Calculated properties

| compound | space group | lab value | functional | result |
|---|---|---|---|---|
| orthorhombic NbPtSi (niobium platinum silicide) | Pnma, #62 | - | r2SCAN meta-GGA | D_calc 11.52 g cm⁻³; ΔE vs. competing phases -108 meV/atom; atomisation energy per atom 6.46 eV per atom; DOS(EF) 0.49 per eV per atom |
| hexagonal Nb₃Se₄ (niobium selenide) | P6₃/m, #176 | volume = 21.48 Å³/atom (diffraction) | r2SCAN+D4 | atomic volume 22 Å³/atom |
| wadsleyite (Mg₂SiO₄) | Imma, #74 | bulk modulus = 171 GPa (wadsleyite, isothermal) | r2SCAN meta-GGA | bulk modulus 172 GPa |
| Hf₂AlN MAX phase | - | - | Boltzmann equation in the hybrid HSE06 | off-diagonal share of the lattice thermal conductivity at room temperature in an HSE06 BTE calculation 0.18 %; HSE06 mean relative line width of the phonon modes at room temperature from the Peierls-Boltzmann equation 0.54 % |
| orthorhombic C1 O1 Sc4 | Imma, #74 | - | r2SCAN with the coupling to phonons | electronic heat capacity coefficient calculated with r2SCAN, after any correction for spin-orbit interaction 12.45 mJ/(mol K²) |
| tetragonal Ca₂HgCdSe₄ (calcium mercury cadmium selenide) | I-42m, #121 | - | DD-r2SCANH with spin-orbit coupling | calculated band gap Eg 2.5 eV |
| hexagonal K₆CoSe₄ (potassium cobalt selenide) | P6₃mc, #186 | - | r2SCAN meta-GGA | largest site-resolved magnetic moment 2.44 μ_B; spontaneous magnetization 0.00 T; magnetic energy difference ΔE = E_other − EFM (lowest-energy other order) -2 meV per magnetic atom |
| trigonal Bi1 Sb2 Te3 | P-3m1, #164 | - | r2SCAN+rVV10 | mean free path above which phonons carry half of the heat at room temperature (Boltzmann transport, r²SCAN) 11.6 nm; 4ph scattering rate Γ_4ph normalised by the total rate for heat-carrying modes at room temperature (BTE with r2SCAN force constants) 11.8 % |